Calculated properties

| Formula | Symmetry | Functional | B_0 [GPa] | experiment |
|---|---|---|---|---|
| trigonal K3Mg3Mn2Zn7P9 | P3m1, No. 156 | DFT-r2SCAN | 52 | - |
| rhombohedral Mn2SiC | R-3m, No. 166 | DFT-r2SCAN | 187 | - |
| monoclinic TiVAs2 | P2_1/m, No. 11 | DFT-PBEsol | 131 | - |
| vacancy-ordered double perovskite Cs2SnBr6 | Fm-3m | r2SCAN+rVV10 | 15 | bulk modulus = 11 GPa (powder, synchrotron X-ray diffraction to 20 GPa) |
| tetragonal BaPt2Al2 | I4/mmm, No. 139 | DFT-r2SCAN | 55 | - |
| triclinic Ba3NbO6 | P1, No. 1 | DFT-r2SCAN | 83 | - |
| hexagonal SrO | P6_3/mmc, No. 194 | DFT-r2SCAN | 90 | SrO (rock salt, Fm-3m): bulk modulus = 86.16 GPa (single crystal, 298 K, isothermal, ultrasonic pulse) |
| orthorhombic Mo2CrNi3Si3 | Pnma, No. 62 | DFT-r2SCAN | 214 | - |
| SiB2O5 | P212121 | DFT-r2SCAN | 119 | - |
| Mn3Pd | P-4m2 | DFT-r2SCAN | 106 | - |
| InIrTe | P3m1 | r2SCAN+rVV10 | 59 | - |
| hexagonal Zr3Ta3Si2B | P-62m, No. 189 | DFT-r2SCAN | 176 | - |